Calculated properties

Formula	Symmetry	System	Theory	Atomic volume [Å^3/atom]	measured
YbOCl	P4/nmm	-	r²SCAN	17	-
HO₆Re₂	Amm2	-	r²SCAN	12	-
CuNaS₂Tl₂	P4̄m2	-	r²SCAN	23	-
AsCoHf	Pnma	spin polarisation off	PBE	15	-
AlKO₄Si	R3̄m	-	r2SCAN+rVV10	15	AlKO4Si (P63): volume 14.35 Å³/atom (diffraction)
Mg3Cd3Bi4	P-4m2	-	r²SCAN	32	-
CuF₆Ga	P321	-	PBE	11	-
PdS2	P-3m1	-	vdW-DF-cx	17	PdS2 (Pbca): volume 18.99 Å³/atom (diffraction)
Au₃Bi₂K₃	C2/m	-	r2SCAN+rVV10	33	-
Cr₂(CN₂)₃ (chromium(III) carbodiimide)	R3̄c	-	r²SCAN	11	-
RbNaCu6S4	Cmcm	-	r²SCAN	17	-
Li₃MnNi₄O₈	I4/mmm	-	r²SCAN	8	-
AgBa₂F₆	I4/mmm	-	r²SCAN	16	-
V5O12	Imm2	-	r2SCAN+U	12	-
Fe₂NaO₄Rb	C222₁	-	PBE	16	-
Fe₂N₂O₇Sr₈	C2/m	-	r²SCAN	16	-
C₂ScTi	P6₃/mmc	-	r²SCAN	11	-
RbCrH2O	R-3m	-	r²SCAN	13	-
Ag₃CsS₂	P6₃/mmc	-	HSEsol	33	Ag3CsS2 (C2/m): volume 24.09 Å³/atom (diffraction)
BaFe₄HoO₇	C2	-	r2SCAN+U	14	-
AgCd₂InSe₄	I4̄2m	-	r2SCAN+rVV10	28	-
ArTl2F6	Fm-3m	-	r²SCAN	18	-
LaB₄ (lanthanum tetraboride)	P4/mbm	-	PBE	11	volume 11.21 Å³/atom (diffraction)
F₈NbTi	Cmmm	-	r²SCAN	13	-